Compound, Symmetry, System, Functional, Remark, Result, measured
gamma-TeO2, P212121, "P substituting for O (next to 1 Te), 1 in 16", r2SCAN0, -, calculated widest gap in the density of states around EF 2.713 eV; calculated occupied-unoccupied gap 2.713 eV; total spin magnetic moment of the cell 1 Bohr magnetons; maximum atom-resolved spin moment 0.394 Bohr magnetons, "undoped TeO2 (P41212): band gap 3.58 eV (powder, 295 K, diffuse reflectance)"
HfAuZn4, P6/mmm, "(11-20) surface, 8.6 Å film", MS0, doubtful: it includes the strain energy of another functional's geometry, E_surf 1.4 J m-2, -
Sr2MgZn, "R3m, no. 160", "Cu atom occupying a Mg lattice site (Cu_Mg), 1 of 7 replaced", HSE, -, mean density of states in a window of roughly ±0.4 eV centred on EF 0.782 states/eV per atom, -
Sr5MgIn4, "P4/mmm, no. 123", -, PET-OMat-S (machine-learned potential), doubtful: it relaxed to a cell whose proportions differ from the given one's by over 8%, average volume per atom 34 Å3/atom, -
Fe3Ga2, R-3m, "(10-11) surface, 6.7 Å film", r²SCAN, -, net magnetic moment μ 1.6 Bohr magnetons per atom, -
CaZnIn, P31m, "neutral In-on-Zn antisite, 27-atom cell", HSE, -, mean density of states in a window of roughly ±0.4 eV centred on EF 0.455 states/eV per atom, -
Hf3Sb, "P1, no. 1", "As atom occupying a Sb lattice site (As_Sb), 1 of 8 replaced", optB88-vdW, -, mean density of states in a window of roughly ±0.4 eV centred on EF 0.653 states/eV per atom, -
Ca2Ru2O7, "I41/amd, no. 141", "Ga atom occupying a Ca lattice site (Ga_Ca), 1 of 8 replaced", r²SCAN, -, mean density of states in a window of roughly ±0.4 eV centred on EF 0.535 states/eV per atom, -
Pt2ZnGe2, P-3m1, "(11-20) surface, 8.6 Å film", PET-OMAD-S (machine-learned potential), -, E_surf 0.9 J m-2, -
Ta3NbW8, "P3m1, no. 156", "neutral W vacancy (V_W) (site 2 of 8), 36-site supercell", r²SCAN, -, mean radial displacement of the defect's first coordination shell (positive outward) -0.041 Å; maximum change in position of a host atom 0.128 Å, -
Au5Ag2In3, "C2/c, no. 15", -, GGA-PBEsol, -, formation energy -0.1 eV/atom, -
ZnTeMoO6, P21212, -, HSE06+D3, -, calculated bandgap 4.3 eV, -